Calculated properties

ScIn5N6 [P3m1] by TPSS (remark: doubtful: the gap is so narrow that the bands may be inverted) → electron effective mass m* 0.06 m_e
EuMn2Bi2 [P-3m1] by vdW-DF-cx+U (remark: not the ground state) → average DOS within approximately ±0.2 eV of the Fermi level 1.206 states/eV per atom, spin polarisation of the electronic states near the Fermi level -48.66 %, largest local magnetic moment (spin contribution) 6.787 μ_B
orthorhombic YInO3, pressurized to 3 GPa by r2SCAN meta-GGA → static dielectric constant ε_0 34.8 [experimental value: YInO3 (P63cm) at ambient pressure: static permittivity 10 (295 K, impedance spectroscopy)]
RuPtRhAl3 [Amm2] by BLYP → volume 15.3 Å3/atom